Computed values

In experiments on unstrained SrRuO3 (orthorhombic perovskite, Pnma), the saturation moment per atom is 0.32 μB (single crystal, magnetization). At the r2SCAN+SOC level, tetragonal SrRuO₃ (I4/mcm) (under uniaxial strain of +2% in the [001] direction) shows a net magnetic moment μ of 0.40 μB/atom.
Experimentally, unstrained PbTiO3 (tetragonal, P4mm) has a highest zone-centre phonon of 794 cm⁻¹ (single crystal, A1(LO3) mode, Raman). According to GGA-PBEsol, tetragonal PbTiO₃ (P4mm) (-1% equibiaxial strain in (110)) (remark: without LO-TO splitting) has a highest Γ-point phonon frequency of 664 cm-1.
According to r2SCAN meta-GGA, tetragonal CaPt₃B (P4mm) has a DOS near EF (about ±0.2 eV) of 0.319 states/eV per atom, a Drude plasma energy ħω_p averaged over directions of 4.683 eV, an intraband plasma energy for polarisation parallel to the basal plane of 4.555 eV, a Drude ħω_p (c-axis component) of 4.929 eV, a bulk resistivity × MFP, directional mean of 15.08 10⁻¹⁶ Ω m² and a ρλ perpendicular to the c-axis of 16.74 10⁻¹⁶ Ω m².
As measured, YPO4 (I41/amd) has a volume of 11.94 Å³/atom (diffraction). According to GGA-PBEsol, tetragonal YPO₄ has a cell volume per atom of 11.9 Å3/atom.
According to PET-OMAD-S (machine-learned potential), orthorhombic BaScAgS₂Se (Cmcm) has an arithmetic mean of the Voigt and Reuss shear moduli of 15.14 GPa, a VRH-averaged elastic modulus E of 41.45 GPa, a Poisson's ratio (Hill) of 0.369, an aggregate compressional wave velocity VP of 3.742 km/s, a polycrystalline shear wave velocity of 1.706 km/s and an elastic-constant Debye temperature TD of 201.2 K.
At the HSE06 hybrid DFT level, trigonal Rb₂LiAlF₆ (P3̄m1) (remark: without LO-TO splitting) shows a highest Γ-point phonon frequency of 689 cm-1.
At the optB88-vdW level, tetragonal Rb₂CdZrO₄ (I4̄) shows a ΔHf of -2.31 eV/atom.
At the vdW-DF3-opt2 level, rhombohedral HfTa₃Ti₆Ir₂ (R3m) shows a ΔHf of -0.38 eV/atom.
According to PET-OMat-S (machine-learned potential), tetragonal LaCuP₂ (I4̄m2) has an arithmetic mean of the Voigt and Reuss shear moduli of 58.94 GPa, a VRH-averaged elastic modulus E of 143.9 GPa, a stiffness matrix element C11 of 157.8 GPa, a stiffness matrix element C12 of 66.65 GPa, a stiffness matrix element C13 of 48.55 GPa and a stiffness matrix element C33 of 135.8 GPa.
At the GW (G0W0 from HSE06) level, MgLa2GeO6 (R-3) (at 15 GPa) shows a calculated lowest direct band-gap energy E_dir of 6.797 eV.
According to GGA-PBEsol, tetragonal Cu₂ZnO₄ (I4₁/amd) has a ΔHf of -0.76 eV/atom.
According to r2SCAN meta-GGA, PdAg3 (I4/mmm) has a wavenumber of the lowest-lying optical phonon at the Brillouin zone centre (negative if imaginary) of 117.5 cm-1, a phonon-limited in-plane resistivity ρab at 300 K of 1.817 μΩ·cm, a 300 K lattice-scattering resistivity along c of 1.550 μΩ·cm, an electron-phonon coupling strength λ of 0.089 and an electron mean free path at 300 K of 63.02 nm.
At the SOGGA level, Ce2O2S (P-3m1) shows a net magnetic moment μ of 0.39 μB/atom.
At the HISS level, tetragonal K₂CrH₅ (P4/mmm) (remark: not the ground state) shows a net magnetic moment μ of 0.38 μB/atom.
According to GGA-PBEsol, BaCaMg (I4mm) (+2% biaxial strain in the (110) plane) (remark: without LO-TO splitting) has a highest Γ-point phonon frequency of 182 cm-1.
According to HISS, Cs2GeCl5Br (I4mm) (+0.8% uniaxial strain along [110]) (remark: without LO-TO splitting) has a highest Γ-point phonon frequency of 320 cm-1.
At the TM level, rhombohedral Hf₂CSe (R3m) shows a cell volume per atom of 15.5 Å3/atom.
At the SCAN+rVV10 level, tetragonal Tl₂PtIBr₅ (I4mm) shows a ΔHf of -0.83 eV/atom.
According to TM, monoclinic Zr₆AlGa₂N₃ (C2/m) has a ΔHf of -1.19 eV/atom.
According to GGA-PBEsol, rhombohedral Sn₇Se₅Te₂ (R3̄m) (under +2.25% shear between [112̄0] and [0001]) has a calculated Eg of 0.00 eV.
At the PET-OMat-S (machine-learned potential) level, CaCoS2O8 (C2/m) shows an arithmetic mean of the Voigt and Reuss shear moduli of 33.55 GPa, a VRH-averaged elastic modulus E of 84.63 GPa, a Poisson's ratio (Hill) of 0.261, an aggregate compressional wave velocity VP of 5.767 km/s, a polycrystalline shear wave velocity of 3.279 km/s and an elastic-constant Debye temperature TD of 462.6 K.
According to GGA-PBEsol, TaRh2Al3 (P4/mmm) has a cell volume per atom of 14.2 Å3/atom.
At the GGA-PBEsol level, tetragonal SrMgMnPt₂ (I4̄m2) (remark: not the ground state) shows a wavenumber of the lowest-lying optical phonon at the Brillouin zone centre (negative if imaginary) of 87.13 cm-1.
When YAl2Ge2 (P-3m1) is measured, a = 4.205, c = 6.699 Å (diffraction). According to r2SCAN meta-GGA, YAl2Ge2 (P-3m1) has an a of 4.235 Å, a lattice constant c of 6.660 Å, a theoretical density of 4.626 g/cc and a mean distance to the closest neighbouring atom of 2.622 Å.